Relaxed structures from a DFT study of Ni on Ga's site in GaN (P63mc)

They can include metastable forms and reference structures, such as a clean host or a free molecule. Learned potentials proposed many of the starting structures, and made any amorphous part.

A periodic cell (Ga35N36Ni, charge +3), relaxed in DD-RSH-CAM with forces of up to 0.24 eV/Å left:
72
Lattice="9.5516 0 0 4.7758 8.2719 0 0 0 10.3689" pbc="T T T"
Ga 3.209 1.892 0.027
Ga 6.338 1.88 0.018
Ga 4.784 4.609 0.001
Ga 7.928 4.599 0.002
Ga 11.187 4.599 0.003
Ga 6.349 7.329 0.02
Ga 12.748 7.32 0.013
Ga 9.543 7.353 0.009
N 9.575 1.794 1.799
N 6.364 1.837 1.946
N 4.781 4.592 1.948
N 7.959 4.584 1.934
N 11.155 4.588 1.933
N 6.372 7.333 1.948
N 12.738 7.336 1.943
N 3.197 1.839 1.953
N 9.552 7.345 1.954
Ga 9.556 3.699 2.549
Ga 1.643 0.88 2.572
Ga 4.78 0.903 2.604
Ga 7.923 0.883 2.564
Ga 3.192 3.675 2.605
Ga 6.365 3.672 2.601
Ga 4.776 6.421 2.606
Ga 7.968 6.421 2.598
Ga 11.136 6.425 2.595
N 1.596 0.923 4.511
N 4.781 0.922 4.549
N 7.969 0.925 4.506
N 3.192 3.68 4.547
N 6.374 3.68 4.546
N 9.557 3.67 4.493
N 7.962 6.435 4.547
N 11.148 6.437 4.542
N 4.783 6.439 4.55
Ga 9.558 1.837 5.135
Ga 3.191 1.845 5.173
Ga 6.373 1.844 5.168
Ga 4.782 4.599 5.181
Ga 7.965 4.594 5.163
Ga 11.15 4.595 5.159
Ga 6.371 7.353 5.177
Ga 9.554 7.354 5.18
Ga 12.741 7.352 5.166
N 3.169 1.833 7.144
N 6.364 1.834 7.139
N 9.543 1.835 7.091
N 4.773 4.597 7.135
N 7.96 4.592 7.136
N 11.139 4.592 7.13
N 9.544 7.35 7.135
N 12.73 7.36 7.137
N 6.363 7.368 7.151
Ga 1.567 0.935 7.735
Ga 7.963 0.925 7.718
Ga 9.55 3.659 7.702
Ga 4.769 0.91 7.758
Ga 3.185 3.677 7.759
Ga 6.36 3.676 7.759
Ga 4.77 6.433 7.761
Ga 7.958 6.435 7.762
Ga 11.132 6.435 7.752
N 4.767 0.919 9.726
N 9.57 3.591 9.715
N 3.196 3.689 9.717
N 6.365 3.682 9.717
N 4.775 6.446 9.721
N 7.951 6.439 9.725
N 11.134 6.442 9.717
N 1.506 1.011 9.789
N 8.013 0.968 9.756
Ni 9.53 1.846 10.34

A periodic cell (Ga35N36Ni, charge +2, net moment 1 μB), relaxed in DD-RSH-CAM with forces of up to 0.17 eV/Å left:
72
Lattice="9.5516 0 0 4.7758 8.2719 0 0 0 10.3689" pbc="T T T"
Ga 3.196 1.853 0.005
Ga 6.383 1.856 0.006
Ga 7.971 4.598 -0.001
Ga 11.163 4.594 0.002
Ga 12.756 7.347 0.004
Ga 6.379 7.352 0
Ga 9.564 7.355 -0.001
N 3.187 1.836 1.95
N 9.555 1.839 1.928
N 4.779 4.592 1.95
N 6.37 1.838 1.95
N 7.962 4.594 1.951
N 11.148 4.592 1.951
N 6.373 7.348 1.951
N 12.74 7.348 1.952
N 9.556 7.351 1.95
Ga 1.595 0.91 2.583
Ga 4.779 0.911 2.592
Ga 7.963 0.911 2.583
Ga 3.189 3.674 2.592
Ga 6.37 3.675 2.593
Ga 9.552 3.673 2.586
Ga 4.781 6.427 2.591
Ga 7.966 6.429 2.591
Ga 11.144 6.428 2.59
N 1.597 0.92 4.538
N 4.784 0.922 4.545
N 7.97 0.921 4.538
N 3.191 3.678 4.545
N 6.377 3.678 4.545
N 9.559 3.676 4.543
N 4.785 6.437 4.544
N 7.968 6.435 4.545
N 11.153 6.434 4.544
Ga 3.19 1.837 5.174
Ga 6.377 1.838 5.173
Ga 9.561 1.836 5.172
Ga 4.784 4.594 5.176
Ga 7.967 4.595 5.178
Ga 11.151 4.593 5.176
Ga 6.376 7.35 5.177
Ga 12.744 7.349 5.175
Ga 9.56 7.35 5.175
N 3.185 1.834 7.136
N 6.373 1.835 7.136
N 9.554 1.835 7.131
N 4.779 4.592 7.135
N 7.967 4.591 7.14
N 11.144 4.591 7.139
N 6.371 7.352 7.137
N 9.556 7.35 7.134
N 12.74 7.351 7.136
Ga 1.594 0.914 7.766
Ga 4.781 0.914 7.761
Ga 7.966 0.915 7.76
Ga 3.188 3.673 7.764
Ga 6.372 3.674 7.766
Ga 9.554 3.668 7.771
Ga 4.781 6.43 7.765
Ga 7.965 6.431 7.766
Ga 11.147 6.431 7.764
N 1.583 0.928 9.733
N 4.786 0.922 9.724
N 7.979 0.924 9.731
N 3.195 3.678 9.725
N 6.376 3.68 9.726
N 9.561 3.664 9.737
N 4.787 6.436 9.726
N 7.971 6.437 9.727
N 11.153 6.437 9.726
Ni 9.564 1.845 10.366
Ga 4.789 4.601 10.367

A periodic cell (Ga35N36Ni, charge +1, net moment 2 μB), relaxed in DD-RSH-CAM with forces of up to 0.17 eV/Å left:
72
Lattice="9.5516 0 0 4.7758 8.2719 0 0 0 10.3689" pbc="T T T"
Ga 3.193 1.856 0.01
Ga 6.379 1.861 0.011
Ga 4.788 4.602 0.005
Ga 7.971 4.602 0.004
Ga 11.16 4.596 0.008
Ga 12.757 7.348 0.009
Ga 6.379 7.356 0.005
Ga 9.562 7.356 0.007
N 9.552 1.837 1.924
N 3.186 1.838 1.951
N 6.369 1.839 1.952
N 4.777 4.593 1.954
N 7.96 4.596 1.951
N 11.147 4.594 1.95
N 6.371 7.349 1.951
N 12.739 7.349 1.952
N 9.554 7.352 1.955
Ga 1.59 0.914 2.585
Ga 4.776 0.914 2.598
Ga 7.956 0.912 2.592
Ga 3.185 3.675 2.6
Ga 6.37 3.678 2.6
Ga 9.55 3.674 2.585
Ga 4.78 6.431 2.599
Ga 7.962 6.432 2.597
Ga 11.142 6.431 2.596
N 1.599 0.921 4.538
N 4.784 0.922 4.547
N 7.967 0.921 4.542
N 3.192 3.679 4.548
N 6.375 3.68 4.548
N 9.559 3.679 4.538
N 4.785 6.435 4.548
N 7.969 6.437 4.547
N 11.152 6.437 4.546
Ga 3.19 1.841 5.178
Ga 6.376 1.844 5.18
Ga 9.56 1.842 5.171
Ga 4.783 4.598 5.185
Ga 7.968 4.599 5.181
Ga 11.15 4.597 5.178
Ga 6.376 7.355 5.18
Ga 9.56 7.355 5.183
Ga 12.745 7.353 5.179
N 3.185 1.835 7.138
N 6.371 1.835 7.14
N 9.555 1.836 7.128
N 4.777 4.592 7.14
N 7.962 4.592 7.139
N 11.144 4.592 7.138
N 6.37 7.349 7.138
N 12.738 7.35 7.138
N 9.554 7.35 7.138
Ga 1.591 0.914 7.765
Ga 4.778 0.914 7.768
Ga 7.965 0.916 7.76
Ga 3.184 3.674 7.77
Ga 6.37 3.675 7.771
Ga 9.552 3.672 7.769
Ga 4.779 6.431 7.771
Ga 7.963 6.432 7.771
Ga 11.144 6.431 7.769
N 1.578 0.93 9.73
N 4.785 0.921 9.729
N 7.986 0.931 9.731
N 3.192 3.68 9.728
N 6.376 3.682 9.73
N 9.557 3.657 9.732
N 4.786 6.436 9.73
N 7.97 6.439 9.729
N 11.152 6.438 9.728
Ni 9.562 1.845 10.367

A periodic cell (Ga35N36Ni, net moment 3 μB), relaxed in DD-RSH-CAM:
72
Lattice="9.5516 0 0 4.7758 8.2719 0 0 0 10.3689" pbc="T T T"
Ga 6.377 1.843 -0.001
Ga 12.745 7.355 -0.001
N 9.554 1.837 1.937
N 3.187 1.837 1.952
N 6.37 1.837 1.952
N 4.779 4.594 1.952
N 7.962 4.594 1.952
N 11.147 4.593 1.953
N 6.371 7.35 1.952
N 9.555 7.351 1.953
N 12.738 7.35 1.952
Ga 1.592 0.919 2.585
Ga 4.779 0.918 2.59
Ga 7.965 0.919 2.586
Ga 3.187 3.675 2.592
Ga 6.371 3.675 2.592
Ga 9.554 3.673 2.586
Ga 4.779 6.433 2.591
Ga 7.963 6.433 2.59
Ga 11.146 6.432 2.59
N 1.599 0.923 4.543
N 4.784 0.922 4.545
N 7.968 0.922 4.544
N 3.192 3.68 4.546
N 6.376 3.68 4.546
N 9.56 3.678 4.544
N 4.785 6.436 4.545
N 7.968 6.437 4.545
N 11.152 6.437 4.545
Ga 3.191 1.841 5.181
Ga 6.376 1.841 5.181
Ga 9.559 1.841 5.181
Ga 4.784 4.598 5.183
Ga 7.968 4.598 5.183
Ga 11.151 4.598 5.182
Ga 6.376 7.357 5.182
Ga 9.559 7.356 5.183
Ga 12.744 7.356 5.181
N 3.187 1.837 7.137
N 6.37 1.837 7.138
N 9.554 1.836 7.138
N 4.779 4.594 7.138
N 7.963 4.593 7.139
N 11.146 4.593 7.138
N 6.371 7.351 7.138
N 9.555 7.351 7.137
N 12.738 7.351 7.137
Ga 1.595 0.918 7.777
Ga 4.779 0.918 7.776
Ga 7.962 0.917 7.775
Ga 3.187 3.675 7.775
Ga 6.371 3.675 7.775
Ga 9.555 3.675 7.779
Ga 4.779 6.433 7.774
Ga 7.964 6.433 7.777
Ga 11.146 6.432 7.776
N 1.587 0.928 9.733
N 4.783 0.923 9.732
N 7.98 0.928 9.734
N 3.193 3.68 9.73
N 6.377 3.679 9.73
N 9.559 3.665 9.735
N 4.784 6.438 9.73
N 7.968 6.436 9.731
N 11.152 6.434 9.732
Ga 3.186 1.843 10.368
Ni 9.557 1.838 10.363
Ga 4.784 4.599 10.366
Ga 7.969 4.597 10.367
Ga 11.15 4.592 10.368
Ga 6.375 7.357 10.367
Ga 9.559 7.355 10.366

A periodic cell (Ga35N36Ni, charge -1, net moment 2 μB), relaxed in DD-RSH-CAM:
72
Lattice="9.5516 0 0 4.7758 8.2719 0 0 0 10.3689" pbc="T T T"
N 3.187 1.834 1.955
N 6.367 1.836 1.957
N 9.555 1.838 2.007
N 4.775 4.593 1.954
N 7.957 4.597 1.959
N 11.145 4.596 1.955
N 6.37 7.347 1.958
N 12.736 7.349 1.956
N 9.553 7.351 1.951
Ga 1.577 0.925 2.586
Ga 4.779 0.919 2.586
Ga 7.98 0.929 2.579
Ga 3.181 3.672 2.584
Ga 6.37 3.673 2.587
Ga 9.551 3.657 2.584
Ga 4.776 6.435 2.586
Ga 7.961 6.431 2.589
Ga 11.147 6.433 2.586
N 4.785 0.92 4.545
N 7.965 0.921 4.55
N 3.191 3.679 4.542
N 6.373 3.68 4.544
N 4.782 6.434 4.544
N 7.969 6.438 4.545
N 11.15 6.439 4.544
N 1.605 0.919 4.554
N 9.559 3.686 4.553
Ga 3.192 1.84 5.182
Ga 6.378 1.839 5.183
Ga 9.56 1.842 5.185
Ga 4.781 4.597 5.184
Ga 7.967 4.598 5.182
Ga 11.149 4.599 5.182
Ga 6.375 7.355 5.182
Ga 9.559 7.356 5.186
Ga 12.742 7.359 5.182
N 3.193 1.838 7.131
N 6.366 1.839 7.131
N 9.558 1.837 7.141
N 4.775 4.592 7.138
N 7.952 4.596 7.13
N 11.151 4.598 7.132
N 6.368 7.34 7.128
N 12.738 7.346 7.131
N 9.553 7.35 7.14
Ga 1.603 0.908 7.785
Ga 4.781 0.92 7.785
Ga 7.961 0.917 7.793
Ga 3.182 3.673 7.778
Ga 6.369 3.674 7.78
Ga 9.55 3.685 7.788
Ga 4.777 6.433 7.78
Ga 7.959 6.43 7.787
Ga 11.149 6.433 7.784
N 1.678 0.86 9.701
N 4.793 0.923 9.733
N 7.926 0.899 9.712
N 3.184 3.674 9.732
N 6.368 3.681 9.733
N 9.546 3.77 9.705
N 4.781 6.43 9.733
N 7.965 6.433 9.734
N 11.156 6.442 9.732
Ni 9.595 1.856 10.339
Ga 3.189 1.823 10.361
Ga 6.397 1.832 10.362
Ga 4.775 4.594 10.364
Ga 7.972 4.596 10.366
Ga 11.134 4.603 10.362
Ga 6.378 7.358 10.365
Ga 9.558 7.354 10.358
Ga 12.744 7.379 10.361

A periodic cell (Ga35N36Ni, charge -3), relaxed in DD-RSH-CAM with forces of up to 0.15 eV/Å left:
72
Lattice="9.5516 0 0 4.7758 8.2719 0 0 0 10.3689" pbc="T T T"
Ga 3.1 1.831 0.01
Ga 6.322 7.418 0.01
Ni 10.036 1.553 0.377
N 3.233 1.838 1.993
N 6.348 1.83 1.957
N 4.772 4.589 1.956
N 7.948 4.6 1.956
N 11.146 4.595 1.968
N 6.38 7.298 1.997
N 9.553 7.341 1.959
N 12.726 7.335 1.966
N 9.451 1.883 2.161
Ga 1.547 0.936 2.471
Ga 4.784 0.908 2.596
Ga 7.931 0.912 2.588
Ga 3.182 3.666 2.583
Ga 6.369 3.665 2.576
Ga 9.535 3.687 2.587
Ga 4.772 6.427 2.584
Ga 7.963 6.417 2.594
Ga 11.144 6.421 2.586
N 1.6 0.911 4.521
N 3.183 3.683 4.544
N 6.366 3.67 4.546
N 4.765 6.423 4.544
N 4.786 0.899 4.559
N 7.926 0.897 4.562
N 9.549 3.707 4.562
N 7.973 6.423 4.556
N 11.139 6.43 4.555
Ga 3.183 1.83 5.147
Ga 9.542 1.837 5.118
Ga 6.368 7.35 5.145
Ga 6.363 1.83 5.205
Ga 4.775 4.59 5.187
Ga 7.959 4.591 5.206
Ga 11.139 4.593 5.197
Ga 9.553 7.343 5.21
Ga 12.728 7.346 5.197
N 3.195 1.842 7.087
N 6.35 1.833 7.145
N 9.524 1.839 7.07
N 4.772 4.585 7.137
N 7.944 4.59 7.146
N 11.143 4.59 7.138
N 6.359 7.32 7.084
N 12.726 7.334 7.137
N 9.544 7.343 7.165
Ga 1.57 0.917 7.687
Ga 4.757 0.921 7.811
Ga 7.969 0.919 7.823
Ga 9.546 3.647 7.826
Ga 3.174 3.661 7.779
Ga 6.365 3.664 7.793
Ga 4.773 6.432 7.778
Ga 7.937 6.427 7.811
Ga 11.143 6.42 7.821
N 1.71 0.842 9.53
N 7.899 0.88 9.704
N 3.193 3.681 9.726
N 6.365 3.671 9.74
N 9.55 3.749 9.703
N 4.766 6.414 9.725
N 4.753 0.933 9.757
N 7.928 6.438 9.755
N 11.151 6.422 9.762
Ga 6.401 1.81 10.354
Ga 4.777 4.588 10.362
Ga 7.993 4.571 10.353
Ga 11.108 4.55 10.361
Ga 9.54 7.349 10.353
Ga 12.748 7.396 10.36

A periodic cell (Ga35N36Ni, charge -3), relaxed in DD-RSH-CAM with forces of up to 0.31 eV/Å left:
72
Lattice="9.5516 0 0 4.7758 8.2719 0 0 0 10.3689" pbc="T T T"
Ni 9.588 1.789 0.054
N 3.185 1.825 1.965
N 6.362 1.828 1.96
N 4.773 4.587 1.956
N 7.956 4.586 1.96
N 11.142 4.587 1.96
N 6.37 7.342 1.966
N 9.549 7.343 1.952
N 12.729 7.339 1.962
N 9.538 1.83 2.146
Ga 1.57 0.92 2.589
Ga 4.776 0.908 2.585
Ga 7.968 0.915 2.592
Ga 9.548 3.65 2.591
Ga 3.176 3.662 2.581
Ga 6.37 3.663 2.582
Ga 4.774 6.433 2.583
Ga 7.958 6.419 2.584
Ga 11.142 6.421 2.583
N 4.778 0.908 4.547
N 3.186 3.669 4.541
N 6.367 3.67 4.543
N 4.777 6.426 4.543
N 7.963 6.426 4.546
N 11.141 6.428 4.546
N 1.611 0.902 4.573
N 7.943 0.902 4.569
N 9.553 3.687 4.568
Ga 3.191 1.83 5.189
Ga 6.367 1.829 5.191
Ga 9.552 1.83 5.17
Ga 4.776 4.589 5.183
Ga 7.962 4.589 5.191
Ga 11.144 4.59 5.189
Ga 6.373 7.342 5.19
Ga 9.551 7.344 5.194
Ga 12.734 7.344 5.191
N 3.196 1.837 7.128
N 6.354 1.834 7.132
N 9.55 1.825 7.131
N 4.774 4.586 7.138
N 7.947 4.59 7.132
N 11.153 4.591 7.131
N 6.366 7.328 7.13
N 12.732 7.33 7.133
N 9.549 7.343 7.151
Ga 1.597 0.906 7.79
Ga 4.773 0.914 7.808
Ga 7.954 0.908 7.8
Ga 3.181 3.666 7.784
Ga 6.368 3.664 7.784
Ga 9.55 3.667 7.801
Ga 4.773 6.426 7.783
Ga 7.953 6.419 7.81
Ga 11.145 6.419 7.807
N 1.735 0.836 9.662
N 7.856 0.858 9.684
N 3.192 3.676 9.734
N 6.366 3.671 9.734
N 9.551 3.783 9.68
N 4.774 6.421 9.732
N 4.779 0.924 9.754
N 7.95 6.418 9.754
N 11.158 6.419 9.751
Ga 3.159 1.826 10.365
Ga 6.398 1.821 10.361
Ga 4.781 4.589 10.364
Ga 7.989 4.562 10.359
Ga 11.115 4.564 10.359
Ga 9.553 7.342 10.352
Ga 6.356 7.38 10.366
Ga 12.744 7.384 10.362

A periodic cell (Ga35N36Ni, charge -2, net moment 1 μB), relaxed in DD-RSH-CAM with forces of up to 0.16 eV/Å left:
72
Lattice="9.5516 0 0 4.7758 8.2719 0 0 0 10.3689" pbc="T T T"
Ni 9.515 1.827 0.086
N 4.779 4.593 1.949
N 9.553 7.35 1.947
N 3.185 1.835 1.952
N 6.367 1.837 1.957
N 7.962 4.594 1.956
N 11.144 4.594 1.951
N 12.737 7.349 1.956
N 6.37 7.35 1.956
N 9.548 1.833 2.156
Ga 1.577 0.923 2.591
Ga 4.777 0.92 2.574
Ga 7.973 0.924 2.593
Ga 3.181 3.672 2.573
Ga 6.376 3.673 2.578
Ga 9.551 3.657 2.59
Ga 4.779 6.438 2.577
Ga 7.958 6.43 2.573
Ga 11.148 6.43 2.574
N 4.783 0.918 4.537
N 3.194 3.681 4.534
N 6.376 3.679 4.539
N 4.784 6.436 4.538
N 7.97 6.437 4.536
N 11.149 6.437 4.537
N 1.618 0.913 4.567
N 7.949 0.912 4.571
N 9.561 3.699 4.567
Ga 3.195 1.84 5.184
Ga 6.371 1.838 5.187
Ga 9.559 1.841 5.166
Ga 4.784 4.598 5.178
Ga 7.969 4.602 5.186
Ga 11.152 4.601 5.184
Ga 6.379 7.355 5.186
Ga 9.558 7.354 5.184
Ga 12.739 7.353 5.186
N 3.198 1.847 7.124
N 6.362 1.843 7.128
N 9.554 1.835 7.118
N 4.782 4.595 7.131
N 7.953 4.597 7.127
N 11.162 4.598 7.124
N 6.369 7.341 7.126
N 12.74 7.34 7.127
N 9.555 7.35 7.14
Ga 1.594 0.923 7.798
Ga 4.778 0.924 7.792
Ga 7.967 0.92 7.8
Ga 3.189 3.676 7.777
Ga 6.375 3.674 7.779
Ga 9.559 3.671 7.796
Ga 4.78 6.436 7.778
Ga 7.957 6.429 7.797
Ga 11.152 6.429 7.792
N 1.706 0.871 9.674
N 4.787 0.929 9.736
N 7.86 0.86 9.68
N 3.201 3.684 9.728
N 6.375 3.68 9.729
N 9.57 3.801 9.671
N 4.785 6.434 9.728
N 7.959 6.432 9.74
N 11.16 6.436 9.736
Ga 3.173 1.826 10.346
Ga 11.131 4.59 10.346
Ga 9.556 7.353 10.345
Ga 6.406 1.828 10.355
Ga 4.789 4.601 10.356
Ga 8.002 4.571 10.353
Ga 6.37 7.399 10.352
Ga 12.748 7.388 10.354

A periodic cell (Ga35N36Ni, charge -2, net moment 3 μB), relaxed in DD-RSH-CAM with forces of up to 0.12 eV/Å left:
72
Lattice="9.5516 0 0 4.7758 8.2719 0 0 0 10.3689" pbc="T T T"
Ni 9.559 1.842 0.038
N 9.554 7.351 1.95
N 3.188 1.835 1.952
N 6.37 1.835 1.953
N 4.78 4.595 1.956
N 7.965 4.597 1.951
N 11.146 4.596 1.951
N 6.375 7.353 1.951
N 12.737 7.351 1.952
N 9.555 1.835 2.076
Ga 1.593 0.919 2.599
Ga 4.779 0.919 2.584
Ga 7.966 0.919 2.598
Ga 3.183 3.673 2.581
Ga 6.376 3.673 2.581
Ga 9.555 3.671 2.598
Ga 4.78 6.439 2.581
Ga 7.962 6.432 2.586
Ga 11.148 6.431 2.584
N 4.782 0.919 4.543
N 3.191 3.679 4.54
N 6.374 3.678 4.54
N 4.782 6.435 4.54
N 7.968 6.437 4.545
N 11.148 6.436 4.542
N 1.612 0.913 4.558
N 7.953 0.913 4.558
N 9.558 3.693 4.558
Ga 3.193 1.84 5.186
Ga 6.371 1.839 5.186
Ga 9.559 1.84 5.161
Ga 4.782 4.597 5.18
Ga 7.966 4.599 5.185
Ga 11.151 4.599 5.185
Ga 6.376 7.353 5.186
Ga 9.559 7.354 5.186
Ga 12.74 7.352 5.186
N 3.193 1.841 7.132
N 6.367 1.841 7.132
N 9.556 1.837 7.112
N 4.78 4.595 7.137
N 7.958 4.597 7.131
N 11.154 4.597 7.132
N 6.371 7.346 7.132
N 12.74 7.347 7.133
N 9.555 7.352 7.143
Ga 1.59 0.922 7.782
Ga 4.78 0.922 7.784
Ga 7.971 0.922 7.781
Ga 3.187 3.675 7.778
Ga 6.374 3.674 7.778
Ga 9.556 3.668 7.78
Ga 4.78 6.435 7.778
Ga 7.96 6.43 7.785
Ga 11.151 6.43 7.784
N 1.641 0.899 9.694
N 4.785 0.925 9.736
N 7.927 0.899 9.695
N 3.191 3.679 9.732
N 6.372 3.681 9.732
N 9.559 3.729 9.691
N 4.784 6.434 9.731
N 7.961 6.433 9.736
N 11.155 6.436 9.736
Ga 3.174 1.828 10.355
Ga 6.393 1.831 10.356
Ga 4.781 4.597 10.367
Ga 7.986 4.587 10.354
Ga 11.132 4.589 10.354
Ga 6.375 7.378 10.354
Ga 9.556 7.353 10.358
Ga 12.743 7.376 10.355

A periodic cell (Ga35N36Ni, charge +3, net moment 2 μB), relaxed in DD-RSH-CAM with forces of up to 0.14 eV/Å left:
72
Lattice="9.5516 0 0 4.7758 8.2719 0 0 0 10.3689" pbc="T T T"
Ga 3.189 1.859 0.01
Ga 6.376 1.871 0.017
Ni 9.569 1.854 0.004
Ga 4.785 4.603 0
Ga 7.965 4.603 0.004
Ga 11.158 4.59 0.004
Ga 6.377 7.344 0.002
Ga 12.758 7.334 0.011
Ga 9.561 7.352 0.006
N 9.551 1.839 1.926
N 3.183 1.836 1.952
N 6.37 1.839 1.956
N 4.777 4.594 1.953
N 7.958 4.595 1.956
N 11.147 4.592 1.953
N 6.371 7.349 1.953
N 12.738 7.349 1.956
N 9.554 7.354 1.957
Ga 1.593 0.91 2.577
Ga 4.777 0.915 2.591
Ga 7.962 0.913 2.581
Ga 3.188 3.674 2.59
Ga 6.366 3.677 2.593
Ga 9.55 3.674 2.578
Ga 4.78 6.429 2.588
Ga 7.963 6.43 2.586
Ga 11.143 6.428 2.586
N 1.597 0.921 4.535
N 4.782 0.921 4.547
N 7.965 0.921 4.538
N 3.19 3.678 4.546
N 6.374 3.68 4.548
N 9.558 3.679 4.54
N 4.782 6.435 4.543
N 7.965 6.434 4.543
N 11.15 6.434 4.543
Ga 3.197 1.843 5.186
Ga 6.383 1.844 5.186
Ga 9.565 1.841 5.171
Ga 4.79 4.604 5.194
Ga 7.975 4.603 5.192
Ga 11.158 4.602 5.188
Ga 6.383 7.36 5.189
Ga 9.567 7.36 5.192
Ga 12.75 7.358 5.186
N 3.185 1.836 7.139
N 6.371 1.838 7.139
N 9.553 1.839 7.124
N 4.778 4.593 7.14
N 7.965 4.593 7.142
N 11.143 4.592 7.141
N 6.371 7.353 7.138
N 9.555 7.353 7.139
N 12.737 7.353 7.137
Ga 7.965 0.917 7.747
Ga 1.59 0.916 7.761
Ga 4.779 0.915 7.768
Ga 3.184 3.672 7.775
Ga 6.369 3.674 7.777
Ga 9.552 3.667 7.771
Ga 4.777 6.429 7.772
Ga 7.963 6.43 7.775
Ga 11.143 6.428 7.771
N 1.568 0.921 9.728
N 4.785 0.921 9.73
N 7.981 0.924 9.725
N 3.191 3.679 9.731
N 6.374 3.683 9.733
N 9.549 3.662 9.736
N 4.785 6.437 9.728
N 7.971 6.44 9.731
N 11.151 6.439 9.73
